DFT results

Task: estimate the an optimally tuned hybrid result for orthorhombic Sc$_2$CaO$_4$ [#62].
Answer: calculated band-gap energy 6.04 eV

Task: estimate the HSE06 result for Cs2SiS3 [C2/m].
Answer: calculated minimum direct energy gap 4.08 eV

Task: estimate the diffusion Monte Carlo on cohesion (with LDA's fixed nodes) result for monoclinic Li$_2$CO$_3$.
Answer: DMC cohesive energy 5.23 eV/atom

Task: estimate the r2SCAN+rVV10 result for monoclinic Zn$_2$Si$_2$AsP$_3$ [#5].
Answer: average volume per atom 19.4 Å³/atom

Q: What does r²SCAN give for orthorhombic AlTi$_3$B$_4$ [#47]?
A: The bulk modulus B$_0$ is 201 GPa.

Task: estimate the r2SCAN+rVV10 result for the (012) face of triclinic ordered AuI$_{1.5}$Br$_{0.5}$ [#2].
Answer: specific surface energy 0.18 J/m²

Q: What does r²SCAN give for β-AuTi$_3$ [#223]?
A: The rigidity modulus is 76.6 GPa and the elastic modulus is 195 GPa.

Q: What does r²SCAN give for trigonal Al$_2$BaC$_2$ [#164]?
A: The formation energy from the elements is -0.08 eV/atom.

Q: What does r²SCAN give for orthorhombic Pd$_3$Si [#62]?
A: The formation energy from the elements is -0.61 eV/atom.
In the lab, it shows a formation enthalpy of -253 kJ/mol (298 K).

Task: estimate the r²SCAN result for rhombohedral PbZr$_4$C$_3$ [#166].
Answer: bulk modulus B$_0$ 157 GPa

Q: What does r²SCAN give for orthorhombic GaZn$_2$AgS$_4$ [#31]?
A: The bulk modulus B$_0$ is 73 GPa.

Q: What does r2SCAN+U give for monoclinic V$_3$O$_5$ [#13]?
A: The average volume per atom is 10.3 Å³/atom.
When V3O5 (P2/c) is measured, the volume is 10.24 Å³/atom (diffraction).

Task: estimate the r²SCAN result for orthorhombic PtY$_2$La [#62] (NSP calculation).
Answer: formation energy from the elements -0.72 eV/atom

Q: What does AMSET (on r2SCAN's bands) give for CuGa2AsTe2 [I-4m2]?
A: The electron drift mobility in the PV cell is 6243.9 cm2/V·s and the μ$_h$ in the photovoltaic cell is 412.1 cm2/V·s.

Task: estimate the r²SCAN result for alpha-Al$_4$SiC$_4$.
Answer: crystallographic density D$_x$ 3.03 g/cm3, energy relative to competing phases 51 meV/atom and atomization energy per atom 5.69 eV/atom
When Al4SiC4 (P63mc) is measured, the density is 3.03 g/cm³ (hexagonal).

Task: estimate the r²SCAN result for monoclinic MnMoAs$_2$ [#11].
Answer: formation energy from the elements -0.37 eV/atom

Q: What does HSE06 give for RbLiP2O6 [Fdd2]?
A: The calculated minimum direct energy gap is 7.19 eV.

Task: estimate the r²SCAN result for TiCoNi2 [Amm2].
Answer: rigidity modulus 99 GPa and elastic modulus 255 GPa

Q: What does r²SCAN give for the (112) face of orthorhombic LaAsTe [#62]?
A: The specific surface energy is 0.67 J/m².

Task: estimate the r2SCAN+rVV10 result for the (001) face of monoclinic RuNdBr [#12].
Answer: specific surface energy 0.11 J/m²

Q: What does r²SCAN give for trigonal Al$_2$CeSi$_2$ [#164] (remark: the magnetic order is undecided)?
A: The largest local moment is 1.00 μB, the μ$_{0M}$ is 0.13 T and the magnitude of the spin polarisation of the Fermi-level density of states is 32 %.

Task: estimate the r²SCAN result for Ti6PtGa [Pm-3] (remark: the magnetic order is undecided).
Answer: magnetization M 0.09 μB/atom

Q: What does r²SCAN give for triclinic Al$_3$Fe$_4$ [#1] (remark: the magnetic order is undecided)?
A: The largest local moment is 2.80 μB, the μ$_{0M}$ is 0.00 T and the magnitude of the spin polarisation of the Fermi-level density of states is 0.00 %.

Task: estimate the r²SCAN result for cubic NiSbAs [#198].
Answer: bulk modulus B$_0$ 111 GPa

Task: estimate the r²SCAN result for tetragonal Co$_3$Y$_2$P$_4$ [#115].
Answer: average volume per atom 14.9 Å³/atom

Task: estimate the r2SCAN+rVV10 result for tetragonal NbCuF$_6$ [#132].
Answer: magnetization M 0.00 μB/atom

Q: What does PBEsol give for rock-salt ZrN?
A: The bulk modulus B$_0$ is 271 GPa.
As measured, it has a bulk modulus of 248 GPa.

Q: What does r2SCAN+rVV10 give for monoclinic Nb$_2$TiZnO$_8$ [#3]?
A: The average volume per atom is 10.9 Å³/atom.

Task: estimate the HSE06 result for monoclinic Cd$_2$Mg$_2$Te$_3$Se [#8].
Answer: calculated band-gap energy 2.10 eV

Task: estimate the r2SCAN+U result for triclinic Fe$_7$O$_8$ [#2].
Answer: net magnetic moment per magnetic atom with unconstrained spin directions 0.00 μB

Q: What does derived from VASP (r2SCAN) and from the RPA on the volume (on r2SCAN's orbitals) give for β-Ag$_2$Te [#14]?
A: The RPA contraction is 2.7 %.

Q: What does r2SCAN+rVV10 give for rhombohedral Bi$_2$Au$_3$K$_3$ [#166]?
A: The crystallographic density D$_x$ is 7.77 g/cm3 and the atomization energy per atom is 2.82 eV/atom.